formula & space group & theory & remark & average volume per atom [Å3/atom] & experimental value \\
\hline
rock-salt HfN & - & DFT (LDA) & - & 11.1 & volume 11.53 Å³/atom (diffraction) \\
silver selenide (AgSe) & C2/c & DFT-PBEsol & doubtful: it relaxed to a cell whose proportions differ from the given one's by over 8% & 20.4 & - \\
ZrSnS$_2$Se$_2$ & P2/m & DFT (LDA) & - & 23.0 & - \\
NaLiBa2H6 & I4/mmm & SevenNet-l3i5 (machine-learned potential) & - & 13.9 & - \\